crystal	space group	case	method	remark	result	measured
Sc7GaN8	Cmmm	-	DFT (LDA)	doubtful: it includes the strain energy of another functional's geometry	E_f -2.0 eV atom⁻¹	-
FeCeGe₃	I4mm	+2% uniaxial strain along [001]	DFT (r2SCAN)	-	average transverse strain -0.465 %	-
Ga₃InPSb₃	P3m1	-1% uniaxial strain along [0001]	DFT (r2SCAN)	-	average transverse strain 0.195 %	-
Fe₂MnGd₂	Immm	at 7.5 GPa	DFT (PBEsol)	without LO-TO splitting	top zone-centre optical mode 252 cm^-1	-
orthorhombic tin monosulfide	Pnma	+3% biaxial strain in the (100) plane, other dimensions held	evGW0@r²SCAN	doubtful: the result may owe much to the strain of another method's geometry	computed direct band gap 2.056 eV	unstrained SnS (orthorhombic, Pnma): smallest direct gap 1.3 eV (approximate)
ZnMnIn₂F₆	Fm3̄m	-	LDA+U	-	conduction-band effective mass 0.43 m_0	-
PbCaTe₂	R3̄m	-	PET-OMAD-S (machine-learned potential)	without LO-TO splitting	top zone-centre optical mode 171 cm^-1	-
LaBaNaCl₆	P3	-	DFT (PBEsol)	-	bulk modulus B0 36 GPa	-
Sc₃RbK₂Se₆	Cm	-	hybrid DFT (HSE06)	-	computed direct band gap 3.022 eV	-
Sn₃HfS₆Te₂	P3m1	-	r²SCAN+D3(BJ)	-	mass per unit volume 5.447 g cm⁻³; average nearest-neighbor distance ⟨dNN⟩ 2.630 Å; lattice parameter a 3.741 Å; lattice constant c 24.70 Å; mean bond length between the Hf site and its 3 nearest neighbours 2.523 Å	-
BeMg₂S₃	Cc	+4.5% shear strain between [010] and [001]	DFT (PBEsol)	-	E(ε) − E(0) 4.132 meV/atom; shear stress τ 1.521 GPa	-
Pt₂HfMgSr	F222	-	DFT (PBEsol)	-	electronic density of states near the Fermi level (within about 0.4 eV) 0.665 states/eV per atom; highest Γ-point phonon frequency of the simulation cell 303.2 cm^-1	-
Co₄AlNb	F4̄3m	-	r²SCAN+rVV10	-	cell volume per atom 12 Å³/atom	-
TiW2Nb3C3	R3	-	MACE-MPA-0 (machine-learned potential)	-	G_Hill 81.45 GPa; isotropic Young's modulus in the Voigt–Reuss–Hill (VRH) scheme 219.1 GPa; C11 389.6 GPa; C12 157.5 GPa; C13 155.7 GPa; C33 403.6 GPa	-
ZnBeS₂	P3m1	-3% uniaxial strain along [1-100], other dimensions held	PBEsol0	-	computed direct band gap 4.974 eV	-
TiAl3-type Ga₃Nb	-	+0.8% uniaxial strain along [001]	r²SCAN+rVV10	-	cell volume per atom 16 Å³/atom	unstrained Ga3Nb (I4/mmm): volume 15.69 Å³/atom (diffraction)
MgAuCa₂	P4/mmm	-	hybrid DFT (HSE06)	-	computed band gap 0.0 eV	-
TaTlBa₂O₆	Fm3̄m	-0.8% uniaxial strain along [001]	r²SCANh	-	computed band gap 3.8 eV	-
Ag₂LaMg	R3̄m	-	PET-OMAD-S (machine-learned potential)	-	G_Hill 18.13 GPa; isotropic Young's modulus in the Voigt–Reuss–Hill (VRH) scheme 48.77 GPa; C11 84.00 GPa; C12 44.71 GPa; C13 37.14 GPa; C33 70.06 GPa	-
Pt₃Co	I4/mmm	-	DFT (PBEsol)	-	magnetization M 0.7 μ_B/atom	Co0.25Pt0.75 (Pm-3m): saturation moment per atom 0.7 μB
CaBaTe₂	P4/mmm	-	DFT (r2SCAN)	without LO-TO splitting	top zone-centre optical mode 134 cm^-1	-
W₅Cr₄V₃	Imm2	-	hybrid DFT (HSE06)	-	cell volume per atom 14 Å³/atom	-
Li2MnSnSe4	I-4	+3% biaxial strain in the (001) plane	hybrid DFT (HSE06)	-	magnetization M 0.0 μ_B/atom	-
titanium aluminide	Pm3̄m	on the lattice of FeAl	rSCAN	-	electronic density of states near the Fermi level (within about 0.2 eV) 0.622 states/eV per atom; average Fermi velocity 4.251 10⁵ m/s	-